Computed values

Compound; Space group; System; Theory; Result; measured
cubic SnCo2Zr; Fm-3m; on the lattice of TiCo2Sn; GGA-PBEsol; "elastic modulus C12 207.9 GPa; elastic modulus C44 130.4 GPa; largest local spin magnetic moment μ_spin 0.946 μB; Poisson's ratio (Voigt–Reuss–Hill average) 0.321; speed of sound (longitudinal, polycrystalline) 6.302 km/s; aggregate shear-wave velocity VS 3.237 km/s"; -
nickel; -; started as fcc; DFT-LDA; "elastic modulus C12 212.1 GPa; elastic modulus C44 156.8 GPa; largest local spin magnetic moment μ_spin 0.652 μB; Poisson's ratio (Voigt–Reuss–Hill average) 0.308; speed of sound (longitudinal, polycrystalline) 6.520 km/s; aggregate shear-wave velocity VS 3.432 km/s"; C12 147 GPa (cubic, single crystal, 298 K), C44 124 GPa (single crystal, resonant frequency in saturating field), ordered moment 0.6 μB (fcc, for Ni, 0 K, neutron diffraction), Poisson's ratio 0.31 (polycrystal, 295 K), longitudinal speed of sound 5480 m/s, transverse speed of sound 3 km/s (polycrystal, 295 K)
cubic NiVSi; F-43m; -; GGA-PBE; "elastic modulus C12 129.9 GPa; elastic modulus C44 86.01 GPa; largest local spin magnetic moment μ_spin 0.807 μB"; -
β-cobalt metal; -; -; r²SCAN; "elastic modulus C12 174.9 GPa; elastic modulus C44 168.1 GPa; largest local spin magnetic moment μ_spin 1.894 μB; Poisson's ratio (Voigt–Reuss–Hill average) 0.282; speed of sound (longitudinal, polycrystalline) 6.294 km/s; aggregate shear-wave velocity VS 3.470 km/s"; "C12 160 GPa (298 K), C44 92 GPa (298 K), Poisson's ratio 0.337 (β (fcc), 298 K); Co (P63/mmc): longitudinal speed of sound 5.73 km/s (polycrystal), transverse speed of sound 3000 m/s; Co (cubic close-packed (fcc), nanocrystalline, Fm-3m): ordered moment 1.8 μB (film, 21.6 nm, for Co, 300 K, SQUID magnetometry)"